With GGA-PBEsol, we obtain for the point defect Sr_{Rb} in LuRbF4 (No. 166) (1 out of 4) (remark: doubtful) a M_tot per cell of 0.111 Bohr magnetons and a maximum local spin moment of 0.009 Bohr magnetons. Calculations on a sheet of BN (Fmm2) (3 layers) with rev-vdW-DF2 yield an EA of 2.08 eV. Experimentally, BN (cubic, F-43m) has an electron affinity of -0.3 eV. Calculations on CrB-type NiZr(110) surface (9.3 Å thick) with GGA-PBEsol yield a mean nearest-neighbour distance of 2.559 Å, a slab thickness d between the centres of the outermost atoms of 8.019 Å and a shortest interatomic distance of 2.519 Å. With DFT-LDA, we obtain for AsP3 (No. 166) an incompressibility of 65 GPa. With r2SCAN meta-GGA, we obtain for PtS2 (Pa-3) a volume of 16.8 Å³ per atom. In the lab, PtS2 (P-3m1) shows a volume of 18.26 Å³/atom (diffraction). With rev-vdW-DF2, we obtain for the neutral point defect Sn_{Ge} (next to 4 Ge) in ordered Sn0.25Ge0.75 (No. 115) (supercell of 32 atoms) an electronic DOS in a window of about ±0.4 eV centered on the Fermi energy of 0.068 states/eV per atom. Calculations on ordered In0.5Al0.5As0.5Sb0.5 (No. 160) with r2SCAN meta-GGA (remark: doubtful: it includes the strain energy of another functional's geometry) yield an E_f of -0.35 eV/atom. With GGA-PBE, we obtain for Si2CN4(100) surface (No. 41) (5.5 Å thick) an ionisation energy of 6.41 eV.